| crystal | symmetry | system | observed | method | remark | result |
|---|---|---|---|---|---|---|
| Pd₂CuZn | Fm-3m, no. 225 | element: Cu | - | r2SCAN, harmonic | - | min ω_opt(Γ) (r2SCAN, < 0 if imaginary) 158 cm^-1; highest Γ-point phonon frequency without LO-TO splitting (r2SCAN) 210 cm^-1; softest cell-doubling zone-boundary phonon in r2SCAN (imaginary frequencies given as negative) 64 cm^-1; largest imaginary phonon frequency (r2SCAN, given as negative, 0 if none) 0 cm^-1; phonon cutoff frequency from r2SCAN 233 cm^-1; mean vibrational frequency from the r²SCAN functional 154 cm^-1 |
| LaAu₃ | Pmmn, no. 59 | - | - | r2SCAN+rVV10 | - | atomic volume 22.0 Å³ per atom |
| TlPaO₃ | Pm-3m, no. 221 | - | - | DD-r2SCANH with spin-orbit coupling | - | calculated E_gap 4.29 eV |
| Sc₂RhBr₂ | P-3m1, no. 164 | - | - | r2SCAN+rVV10 | - | maximum local magnetic moment 0.12 μ_B; saturation magnetization 0.05 T; absolute spin polarisation at the Fermi level 44 %; energy change from FM to the most stable non-FM ordering 8 meV per magnetic atom |
| Be(OH)F | Pmn2₁, no. 31 | - | - | r2SCAN meta-GGA | - | density 2.28 g/cm3; E_hull (compound itself excluded from the hull) 47 meV per atom; cohesive energy E_c 4.87 eV per atom |
| Ta3GaB4 | P-6m2 | - | - | r2SCAN meta-GGA | - | formation energy from the elements -0.66 eV per atom |
| K₂BeSe₂ | Ibam, no. 72 | - | - | HSE06 hybrid DFT | - | calculated E_gap 3.77 eV |
| CaO | P63/mmc | temperature: 300, bands: hse06, carriers: holes, doping: 19 | - | phonons at Γ and the response to a field (r2SCAN) | - | AMSET input static dielectric constant ε_0 13.7; effective energy of the polar optical phonons 70 meV |
| TlSb₂O₃I | R3, no. 146 | - | - | r2SCAN with spin-orbit coupling | - | single-axis share of the spin texture at the conduction band minimum in r²SCAN 100 %; r2SCAN spin splitting at the conduction band minimum 334 meV; proportion of spin along one axis at the top of the valence band (r2SCAN meta-GGA) 50 %; VBM spin splitting (r2SCAN) 5 meV; r2SCAN k-linear spin-splitting coefficient at the CBM 1.22 eV Å |
| sulvanite-type copper tantalum sulfide | - | - | Cu3TaS4 (P-43m): highest zone-centre phonon = 413 cm⁻¹ (nanostructure, Raman) | r2SCAN+rVV10 | without LO-TO splitting | top zone-centre optical mode 418 cm^-1 |
| CsRb(BH4)2 | R-3m | - | - | r2SCAN meta-GGA | - | atomic volume 15.1 Å³ per atom |
| Ta₂N₃ | P-4m2, no. 115 | - | - | r2SCAN meta-GGA | - | lowest principal plasma energy 2.09 eV; solar absorptance α_s (flat surface) 60 %; −Re(ε)/Im(ε) at a wavelength of 633 nm 0.00; reflectance at 633 nm 29 % |
| n = 3 Ruddlesden-Popper Ca₄Ti₃O₁₀ | - | - | - | r2SCAN meta-GGA | - | atomic volume 11.7 Å³ per atom |
| Zn₂GeSiAs₄ | P222₁, no. 17 | - | - | r2SCAN+rVV10 | - | effective hole mass m_h* along the direction of largest mass 0.38 m_0; separation ΔE between the top valence band and the next lower band at the hole band edge 0.10 eV; minimum CB to CB+1 separation ΔE_min around the CBM 0.00 eV; minimum splitting between the top two valence bands near the VBM 0.03 eV |
| TiVSnC | P-3m1, no. 164 | - | - | r2SCAN+rVV10 | - | density 6.79 g/cm3; E_hull (compound itself excluded from the hull) 11 meV per atom; cohesive energy E_c 5.88 eV per atom; electronic density of states at the Fermi level N(E_F) 0.45 per eV per atom |
| TiP-type HfAs | - | - | - | r2SCAN meta-GGA | - | density 10.65 g/cm3; E_hull (compound itself excluded from the hull) -192 meV per atom; cohesive energy E_c 5.77 eV per atom; electronic density of states at the Fermi level N(E_F) 0.29 per eV per atom |
| TiCoP | Pnma, no. 62 | - | - | r2SCAN meta-GGA | - | magnetic moment 0.00 μB per atom |
| ScIrTe₆ | R-3, no. 148 | - | - | r2SCAN meta-GGA | - | formation energy from the elements -0.40 eV per atom |
| SrAuZn | Pnma, no. 62 | - | - | r2SCAN+rVV10, for the best-conducting or the mean polarisation | - | energy of the lowest-lying plasmon mode for the most conducting or the mean polarization 8.41 eV |
| LiPt2In4 | P4/mmm | - | - | r2SCAN meta-GGA | - | atomic volume 19.4 Å³ per atom |
| Mo₂Tc₃Ag₃Zn₄ | P4/mmm, no. 123 | - | - | a learned potential, harmonic, on a structure that the potential relaxed and DFT didn't | - | lowest Γ-point optical phonon frequency from a machine-learned potential (negative if imaginary) 48 cm^-1; MLIP highest zone-center phonon frequency without the non-analytical correction 259 cm^-1; minimum phonon frequency over cell-doubling q-points with a machine-learned interatomic potential (negative values denote imaginary frequencies) 20 cm^-1; wavenumber of the largest imaginary mode from a machine-learned force field (written as negative, 0 if absent) 0 cm^-1; upper limit of the phonon spectrum predicted by an ML potential 283 cm^-1; ⟨ω_ph⟩ (ML potential) 150 cm^-1 |
| GeP2 | Pnma | - | - | r2SCAN meta-GGA | - | density 3.29 g/cm3; cohesive energy E_c 3.57 eV per atom |
| oP10-chromium tetraboride | - | - | - | r2SCAN meta-GGA | - | solar absorptance α_s (flat surface) 53 %; −Re(ε)/Im(ε) at a wavelength of 633 nm 0.00; reflectance at 633 nm 46 %; reflectance difference between polarizations at 633 nm 13 points; second-highest principal plasma energy divided by the highest 0.81 |
| Cs₂CuScCl₆ | I4/mmm, no. 139 | no spin | - | HSE06 hybrid DFT | - | formation energy from the elements -1.94 eV per atom |
| dilithium sulfate (Li₂SO₄) | Fddd, no. 70 | - | Li2SO4 (α, monoclinic, P21/c): density = 2.21 g/cm³ | DFT (PBEsol) | - | density 2.59 g/cm3 |
| LiSrCuO₃ | Amm2, no. 38 | - | - | r2SCAN+rVV10 | - | density 4.53 g/cm3; cohesive energy E_c 4.50 eV per atom; electronic density of states at the Fermi level N(E_F) 0.336 per eV per atom |
| FePS | P2₁/c, no. 14 | - | - | r2SCAN, averaged at 300 K | - | mean hole effective mass m_h* 1.949 m_0 |
| Ho₃InN | Pm-3m, no. 221 | - | - | PBEsol, Reuss's bound at 300 K | - | PBEsol-calculated K_Reuss at 300 K 95.6 GPa |
| PbC4O4 | C2/m | - | - | r2SCAN, of the electrons alone, at long wavelengths | - | double refraction 0.584; refractive index 2.066 |
| LaPdHg | P-62m | - | - | r2SCAN meta-GGA | - | formation energy from the elements -0.79 eV per atom |
| sodium metagermanate (Na₂GeO₃) | Cmc2₁, no. 36 | temperature: 300 | - | Boltzmann equation in PET-MAD (on a structure that the potential relaxed and DFT didn't) | - | mean phonon thermal conductivity κ_ph at 300 K from the Peierls-Boltzmann equation with a learned interatomic potential 4.50 W/m-K; MLIP-BTE lattice thermal conductivity κ_L in the best-conducting direction at 300 K 5.60 W/m-K; phonon thermal conductivity κ_ph in the direction where it is lowest, from the Boltzmann equation with an ML potential at 300 K 3.30 W/m-K; MLIP-based Boltzmann-transport lattice thermal conductivity anisotropy (highest/lowest direction) at 300 K 1.68; directionally averaged lattice thermal conductivity κ_L of the isotopically pure crystal at 300 K from the phonon BTE with an ML potential 4.50 W/m-K; mean relative phonon linewidth at 300 K (BTE, machine-learning potential) 2.9 % |
| niobium oxide trifluoride (NbOF₃) | Cm, no. 8 | - | - | r2SCAN+rVV10 | - | magnetic moment 0.00 μB per atom |